DFT results

compound	symmetry	case	method	remark	result	experiment
Zn4S3O	P-43m	neutral O vacancy, 32-atom cell	PBE	-	mean radial shift ⟨Δr⟩ of the defect's first neighbours (negative if inward) 0.014 Å; largest displacement magnitude among host-lattice atoms 0.788 Å	-
ordered InSe$_{0.5}$S$_{0.5}$	P6$_3$mc	-	MACE-MPA-0+D3(BJ) (machine-learned potential)	-	volume per atom 28.8 Å³/atom	-
MgCdZn$_3$O$_5$	Cm	-	MACE-MPA-0 (machine-learned potential)	-	VRH shear modulus G 35.51 GPa; Young's modulus E in the Hill approximation 96.52 GPa; largest normal-mode wavenumber at the simulation cell's Brillouin-zone center 532.2 cm^-1; energy relative to the composition-weighted average of Mg$_2$Zn$_3$O$_5$ and Cd$_2$Zn$_3$O$_5$ in their Cm forms 2.328 meV per atom; Poisson's ratio (Hill) 0.359; aggregate compressional wave velocity V$_P$ 5.565 km s⁻¹	-
epsilon-InSe	-	-	PBE+D3(BJ)	-	cell parameter a 4.036 Å; unit cell dimension c 16.63 Å	a = 4.005, c = 16.64 Å (X-ray diffraction)
MnBi(11$\bar{2}$0) surface	P6$_3$/mmc	t$_{film}$ = 6.5 Å	LDA	-	work function 4.32 eV	-
ordered NiGe$_{0.5}$Si$_{0.5}$(110) surface	Pmm2	t$_{film}$ = 4.5 Å	MACE-MPA-0 (machine-learned potential)	-	surface energy per unit area 0.82 J/m²	-
hexagonal NiS(11$\bar{2}$0) surface	-	t$_{film}$ = 5.1 Å	PBEsol	-	work function 5.19 eV	-
HfWNi4	-	(100) film, about 8 Å thick ({001} on the underlying tetragonal axes), with Pt for the outermost Ni	LDA	-	DOS near E$_F$ (about ±0.2 eV) 0.890 states/eV per atom	-
omega-phase Ti(10$\bar{1}$0) surface	-	t$_{film}$ = 12.9 Å	r2SCAN	-	surface energy per unit area 2.31 J/m²	Ti (P63/mmc): mean surface energy 1.7 J/m²
Co$_2$HfSi$_2$(100) surface	I4/mmm	t$_{film}$ = 5.5 Å	SevenNet-l3i5 (machine-learned potential)	-	surface energy per unit area 2.19 J/m²	-
TaNbAsP	Imm2	-	PBE	doubtful	average electron speed at the Fermi level 3.220 10⁵ m/s	-
HfZrS$_3$Te	P3m1	neutral missing Zr atom, cell size N$_{atoms}$ = 24	LDA	-	DOS near E$_F$ (about ±0.4 eV) 0.216 states/eV per atom	-
Li$_5$CuO$_2$S	P4/mmm	neutral Li antisite on the Cu site, cell size N$_{atoms}$ = 36	PBE	-	mean radial shift ⟨Δr⟩ of the defect's first neighbours (negative if inward) -0.032 Å; largest displacement magnitude among host-lattice atoms 0.038 Å	-
WMoSe2Te2	P3m1	neutral Te-on-Se antisite (next to 3 W), 24-atom cell, from the pure elements	PET-OMat-S (machine-learned potential)	doubtful: it includes the strain energy of another functional's geometry	formation energy 0.75 eV	-
LiRhAl$_2$	Fm$\bar{3}$m	neutral Al antisite on the Rh site, cell size N$_{atoms}$ = 32	PBE	-	DOS near E$_F$ (about ±0.4 eV) 0.311 states/eV per atom	-
NbC	P6$_3$/mmc	-	MACE-MPA-0 (machine-learned potential)	-	volume per atom 11.3 Å³/atom	NbC (Fm-3m): volume 11.16 Å³/atom (diffraction)
Li$_2$AgCl$_3$(010) surface	Immm	t$_{film}$ = 7.9 Å	PW91	doubtful: it includes the strain energy of another functional's geometry	surface energy per unit area 0.09 J/m²	-
Cu$_3$RhCo$_2$Al$_6$	Cmmm	-	PET-OMat-S (machine-learned potential)	-	bulk modulus 146 GPa	-
TaC	-	(001) film, about 11 Å thick	revPBE	-	DOS near E$_F$ (about ±0.2 eV) 0.344 states/eV per atom	-
FeRu	P4/mmm	-	MACE-MPA-0 (machine-learned potential)	-	volume per atom 12.6 Å³/atom	-
TaCu	R$\bar{3}$m	neutral interstitial H, cell size N$_{atoms}$ = 32	PBE	-	largest displacement magnitude among host-lattice atoms 0.163 Å	-
alpha-SnSe	Pnma	sheet, 1 layer	optB88-vdW	-	electron affinity 3.48 eV	SnSe (orthorhombic (GeS-type, Pnma)): electron affinity 4.03 eV ((100) face, photoemission plus optical absorption)
cubic SrF2	Fm-3m	(110) surface, 10.2 Å film	PBEsol	-	surface energy per unit area 0.58 J/m²	SrF2 (fluorite, Fm-3m): surface energy 0.26 J/m² (controlled cleavage)
YAgSi	P-62m	-	PBEsol	doubtful	DOS near E$_F$ (about ±0.2 eV) 0.164 states/eV per atom	-